{"compound": "monoclinic MnPd4Zn", "space_group": "C2/m", "method": "r2SCAN meta-GGA", "volume [Å³ per atom]": 14.6}
{"compound": "tetragonal Ca2Ir4GeP3", "space_group": "P-4m2", "method": "r2SCAN meta-GGA", "volume [Å³ per atom]": 16.4}
{"compound": "tetragonal Th3Cu4P4O2", "space_group": "I4/mmm", "method": "r2SCAN meta-GGA", "volume [Å³ per atom]": 16.1}
{"compound": "Pd2Au5Al", "space_group": "Pbam", "method": "r2SCAN meta-GGA", "volume [Å³ per atom]": 16.5}
{"compound": "tetragonal YPd5In2", "space_group": "I4/mmm", "method": "r2SCAN meta-GGA", "volume [Å³ per atom]": 17.4}
{"compound": "Cs3NaHg2F9", "space_group": "P-3m1", "method": "r2SCAN meta-GGA", "volume [Å³ per atom]": 18.3}
{"compound": "monoclinic K3SiTe3", "space_group": "C2/m", "method": "r²SCAN+rVV10", "volume [Å³ per atom]": 36.6, "lab value": "volume = 37.13 Å³/atom (diffraction)"}
{"compound": "cubic TaTl3Po4", "space_group": "I-43m", "method": "r²SCAN+rVV10", "volume [Å³ per atom]": 37.1}
{"compound": "cubic Pa7Tl", "space_group": "Fm-3m", "method": "r2SCAN meta-GGA", "volume [Å³ per atom]": 24.7}
{"compound": "monoclinic Ni4Ge3As9", "space_group": "Cm", "method": "r2SCAN meta-GGA", "volume [Å³ per atom]": 17.8}
{"compound": "monoclinic Ba7Sr2Ag2", "space_group": "Cm", "method": "r2SCAN meta-GGA", "volume [Å³ per atom]": 54.9}
{"compound": "tetragonal PdBi4", "space_group": "P4/nbm", "method": "r²SCAN+rVV10", "volume [Å³ per atom]": 27.8}